In4GaAs5 (space group Imm2) | r2SCAN (remark: without LO-TO splitting) | highest Γ-point phonon frequency: 245 1/cm [measured: In0.8Ga0.2As (alloy, F-43m): highest zone-centre phonon = 250 cm⁻¹ (far-infrared reflectivity)]
perovskite lanthanum yttrium oxide, under biaxial strain of +2.4% in the (001) plane, other dimensions fixed | PBEsol (remark: without LO-TO splitting) | highest Γ-point phonon frequency: 569 1/cm
L12 NbRu3, -0.8% (111) biaxial strain | r2SCAN (remark: without LO-TO splitting) | highest Γ-point phonon frequency: 211 1/cm
TaRhCoZn (space group I-4m2), pressure: 5 GPa | r2SCAN (remark: without LO-TO splitting) | highest Γ-point phonon frequency: 241 1/cm
In2Al3As3P2 (space group Imm2) | r2SCAN (remark: without LO-TO splitting) | highest Γ-point phonon frequency: 419 1/cm
ScHf4Ti (space group Amm2), +2.4% biaxial strain in the (100) plane | PBEsol (remark: without LO-TO splitting) | highest Γ-point phonon frequency: 215 1/cm
NaScMnCl6 (space group P312) | HSE06 (remark: without LO-TO splitting) | highest Γ-point phonon frequency: 309 1/cm
SrTe (strontium telluride) (space group P6_3/mmc) | PBEsol (remark: without LO-TO splitting) | highest Γ-point phonon frequency: 164 1/cm
Sr2PbO4 (strontium orthoplumbate) (space group P2_1/m), keeping the Sr2GeO4 lattice | r2SCAN (remark: without LO-TO splitting) | highest Γ-point phonon frequency: 745 1/cm
Hf2GeN (space group P63/mmc), -2.4% biaxial strain in the (0001) plane | PBEsol (remark: without LO-TO splitting) | highest Γ-point phonon frequency: 570 1/cm
PbNbP2O8 (space group C2/m), keeping the BaNbP2O8 lattice | PBEsol (remark: without LO-TO splitting) | highest Γ-point phonon frequency: 1124 1/cm
MgHg4Se5 (space group I-4m2) | PET-MAD-S 1.6 (machine-learned potential) (remark: without LO-TO splitting) | highest Γ-point phonon frequency: 285 1/cm
YZrNi4Al2 (space group P-6m2) | HSE06 (remark: without LO-TO splitting) | highest Γ-point phonon frequency: 345 1/cm
La4Sc2O9 (space group P3m1) | PET-OMAD-S (machine-learned potential) (remark: doubtful: it relaxed to a cell whose proportions differ from the given one's by over 8%; without LO-TO splitting) | highest Γ-point phonon frequency: 586 1/cm
MgHg5S3Se3 (space group P3m1) | PBEsol (remark: without LO-TO splitting) | highest Γ-point phonon frequency: 299 1/cm
Mn4Zn3GaGe4 (space group Amm2) | r2SCAN (remark: without LO-TO splitting) | highest Γ-point phonon frequency: 282 1/cm